First-principles data

At the LDA level, hexagonal lithium iodide shows a transverse speed of sound in a polycrystal of 1.151 km/s and an elastic Debye temperature of 124.6 K. Experimentally, LiI (Fm-3m) has a transverse speed of sound of 1.608 km/s (isotropic speed) and a Debye temperature of 200 K (from the low-temperature heat capacity). At the PET-OMAD-S (machine-learned potential) level, RbKCl2 (space group P4/mmm) shows a transverse speed of sound in a polycrystal of 1.901 km/s and an elastic Debye temperature of 196.6 K. Measurements on K0.5Rb0.5Cl (alloy, rock salt, Fm-3m) find a transverse speed of sound of 1.851 km/s (300 K, Hill average from single-crystal constants, resonance) and a Debye temperature of 191 K (300 K, from elastic constants, Hill average from single-crystal constants, resonance). According to GGA-PBEsol, hexagonal diamond Si (space group P63/mmc) (+1% uniaxial strain along [11-20]) has a transverse speed of sound in a polycrystal of 5.109 km/s and an elastic Debye temperature of 619.2 K. When unstrained Si (Fd-3m) is measured, the transverse speed of sound is 5.84 km/s (approximate, anisotropic) and the Debye temperature is 645 K (single crystal, 280 K). According to PET-OMAD-S (machine-learned potential), CoNiSi4 (space group P4/mmm) has a transverse speed of sound in a polycrystal of 3.965 km/s and an elastic Debye temperature of 565.8 K. According to PET-OMAD-S (machine-learned potential), RuOsAl4 (space group Cmmm, No. 65) has a transverse speed of sound in a polycrystal of 3.719 km/s and an elastic Debye temperature of 512.7 K. At the GGA-PBEsol level, ScGaN2 (space group R-3m) (+1% biaxial strain in the (0001) plane) shows a transverse speed of sound in a polycrystal of 4.115 km/s and an elastic Debye temperature of 626.3 K. At the GGA-PBEsol level, SiGeO4 (space group I41md) shows a transverse speed of sound in a polycrystal of 5.557 km/s and an elastic Debye temperature of 894.2 K. At the PET-OMAD-S (machine-learned potential) level, Li8TeS3 (space group Pm-3m, No. 221) shows a transverse speed of sound in a polycrystal of 3.353 km/s and an elastic Debye temperature of 430.9 K. At the PET-OMAD-S (machine-learned potential) level, La4As3P (space group Pm-3m) shows a transverse speed of sound in a polycrystal of 1.706 km/s and an elastic Debye temperature of 188.3 K. At the PET-OMAD-S (machine-learned potential) level, ZnCd3Se4 (space group Cm, No. 8) shows a transverse speed of sound in a polycrystal of 1.718 km/s and an elastic Debye temperature of 192.8 K. According to PET-OMAD-S (machine-learned potential), Cd4TeSe3 (space group P-43m, No. 215) has a transverse speed of sound in a polycrystal of 1.578 km/s and an elastic Debye temperature of 171.0 K. At the PET-OMAD-S (machine-learned potential) level, KNa3H4 (space group Pm-3m, No. 221) shows a transverse speed of sound in a polycrystal of 3.250 km/s and an elastic Debye temperature of 421.4 K. At the GGA-PBEsol level, InAlN2 (space group P3m1, No. 156) (-0.8% (0001) biaxial strain) shows a transverse speed of sound in a polycrystal of 3.712 km/s and an elastic Debye temperature of 528.5 K. According to GGA-PBEsol, wurtzite aluminum arsenide (space group P6_3mc, No. 186) has a transverse speed of sound in a polycrystal of 3.208 km/s and an elastic Debye temperature of 374.5 K. In the lab, AlAs (cubic, F-43m) shows a Debye temperature of 417 K (300 K). According to vdW-DF, NbMo (space group Cmme, No. 67) has a transverse speed of sound in a polycrystal of 2.853 km/s and an elastic Debye temperature of 367.9 K. When Nb0.5Mo0.5 (alloy, bcc, Im-3m) is measured, the Debye temperature is 380 K (calorimetric). According to GGA-PBEsol, CaPb3S4 (space group Pm-3m, No. 221) has a transverse speed of sound in a polycrystal of 2.242 km/s and an elastic Debye temperature of 254.0 K. At the PET-OMAD-S (machine-learned potential) level, Sr2SeS (space group P4/mmm, No. 123) shows a transverse speed of sound in a polycrystal of 2.642 km/s and an elastic Debye temperature of 286.8 K. At the PET-OMAD-S (machine-learned potential) level, Y3CuAu2 (space group P-3m1) shows a transverse speed of sound in a polycrystal of 1.883 km/s and an elastic Debye temperature of 225.3 K. At the PBE+D3(BJ) level, K3LiI4 (space group Pm-3m, No. 221) shows a transverse speed of sound in a polycrystal of 1.527 km/s and an elastic Debye temperature of 148.5 K. At the GGA-PBEsol level, LiLa3 (space group Pm-3m, No. 221) shows a transverse speed of sound in a polycrystal of 1.351 km/s and an elastic Debye temperature of 143.4 K. At the GGA-PBEsol level, sodium (space group P6_3/mmc, No. 194) (remark: doubtful) shows a transverse speed of sound in a polycrystal of 1.546 km/s and an elastic Debye temperature of 156.2 K. Measurements on it find a Debye temperature of 159 K (hcp, calorimetric). Measurements on Na (Im-3m) find a transverse speed of sound of 1620 m/s, or 1.62 km/s (at 12 MHz). According to PET-OMAD-S (machine-learned potential), Sc4As3P (space group Pm-3m, No. 221) has a transverse speed of sound in a polycrystal of 3.352 km/s and an elastic Debye temperature of 412.9 K. At the GGA-PBEsol level, BeZnSeTe (space group R3m, No. 160) (+1% axial strain in the [0001] direction) shows a transverse speed of sound in a polycrystal of 2.562 km/s and an elastic Debye temperature of 301.6 K. According to PET-OMAD-S (machine-learned potential), ZrTiN2 (space group P4/mmm, No. 123) has a transverse speed of sound in a polycrystal of 4.724 km/s and an elastic Debye temperature of 710.6 K.